First-principles data

Task: estimate the HSE06 result for CoCrRhSe$_{4}$ (Cm) (120° spiral spin structure).
Answer: theoretical band gap 0.00 eV

As measured, ZnS (phase not stated) has a band gap of 3.54 eV (300 K, direct).
Q: What does PBEsol give for ZnS (Pm-3m)?
A: The theoretical band gap is 0.00 eV.

Q: What does HSE12s give for EuCu$_{2}$Al (R-3m) (remark: without LO-TO splitting)?
A: The highest phonon wavenumber at q = 0 (without LO–TO splitting) is 298 1/cm.

Q: What does MACE-MPA-0 (machine-learned potential) give for Sc$_{4}$Pd$_{4}$SnPb (P4/mbm)?
A: The enthalpy of formation is -0.83 eV/atom.

Q: What does PET-OMat-S (machine-learned potential) give for Sc2InGaN4 (Imm2)?
A: The volume per atom is 14.3 Å^3/atom.

Task: estimate the PBEsol result for In$_{6}$AlAs$_{6}$Bi (R3m).
Answer: volume per atom 28.7 Å^3/atom

Measurements on unstrained UCoGa (P-62m) find a saturation moment per atom of 0.1867 μB (1.8 K, spontaneous magnetisation along c).
Q: What does LDA give for UCoGa (P-62m) (+2.4% biaxial strain in the (0001) plane, other dimensions held)?
A: The net magnetization is 0.31 μ_B/atom.

Q: What does PET-OMAD-S (machine-learned potential) give for Rb2AgTlF6 (C2/m) (+2% uniaxial strain along [100], other dimensions held)?
A: The total energy per atom referenced to zero strain is 1.284 meV/atom and the uniaxial stress (tension positive) is 1.127 GPa.

Q: What does r2SCAN+D3(BJ) give for NbSeSH (R3m) (ε_[11-20] = -3%, uniaxial)?
A: The harmonic average of the effective mass of holes over crystal directions is 0.727 m₀, the total energy per atom referenced to zero strain is 9.794 meV/atom and the uniaxial stress (tension positive) is -6.816 GPa.

Task: estimate the HSE06 result for SnGe$_{2}$SSe$_{2}$ (P3m1) (remark: doubtful: it includes the strain energy of another functional's geometry).
Answer: enthalpy of formation -0.21 eV/atom

Q: What does MS-B86bl give for TiCoNi (I4mm) (7.5 GPa)?
A: The net magnetization is 0.34 μ_B/atom.

Task: estimate the HSE06 result for Au$_{7}$In$_{2}$Ga$_{2}$ (C2/m) (biaxially strained by -1.5% in the (001) plane).
Answer: electronic density of states near the Fermi level (within about 0.4 eV) 0.259 states/eV per atom and ⟨σ$_{∥}$⟩ (tension positive) -1.335 GPa

Task: estimate the r2SCAN result for Ba$_{2}$UCrO$_{6}$ (P4/mmm) (P4/mmm chemical order, 33% hetero-pairs).
Answer: highest spin magnetic moment among all atomic sites 2.793 μ_B

Task: estimate the r2SCAN0 result for FeBi$_{2}$F$_{8}$ (C2/m) (+1.5% biaxial (001) strain at constant perpendicular cell length).
Answer: highest spin magnetic moment among all atomic sites 3.635 μ_B

Task: estimate the r2SCAN result for WRu$_{2}$Ni (P4/mmm).
Answer: bulk modulus K 312 GPa

Q: What does r2SCAN give for RhPdAs (P4/nmm)?
A: The theoretical band gap is 0.00 eV.

Q: What does HSE06+D3(BJ) give for HI$_{3}$ (P2$_{1}$/m)?
A: The theoretical smallest valence-to-conduction band gap at the same k-point is 1.277 eV and the median of the optical transition energies is 4.639 eV.

Task: estimate the PET-OMat-S (machine-learned potential) result for GaB2As3 (P63mc) (+1% biaxial strain in the (0001) plane).
Answer: total energy per atom referenced to zero strain 2.062 meV/atom and ⟨σ$_{∥}$⟩ (tension positive) 1.782 GPa

Task: estimate the rVV10 result for C$_{2}$H$_{12}$B$_{2}$N$_{2}$ (P2$_{1}$/c) (4 GPa).
Answer: theoretical smallest valence-to-conduction band gap at the same k-point 6.376 eV

Task: estimate the r2SCAN result for YPd$_{2}$Zn$_{3}$ (P6/mmm) (same cell size and shape as YPd$_{2}$Al$_{3}$).
Answer: electronic density of states near the Fermi level (within about 0.2 eV) 0.549 states/eV per atom

Task: estimate the PBEsol+DMFT result for FeCoSi (Pnma) (-1.2% biaxial strain in the (010) plane).
Answer: largest local d moment surviving at long times in the paramagnet 0.617 μ_B, maximum short-time (τ = 0) d-shell moment 1.791 μ_B and effective mass enhancement 1.642

Q: What does r2SCAN give for LiTiPtGa (P4$_{2}$/mmc)?
A: The volume per atom is 14.5 Å^3/atom.

Q: What does PBEsol give for MnCo$_{5}$Zn$_{6}$ (Cmmm)?
A: The net magnetization is 0.48 μ_B/atom.

Q: What does PET-OMat-S (machine-learned potential) give for Mg$_{4}$RhPd$_{2}$Ag (R-3m) (biaxially strained by +1% in the (0001) plane)?
A: The total energy per atom referenced to zero strain is 1.811 meV/atom and the ⟨σ$_{∥}$⟩ (tension positive) is 1.756 GPa.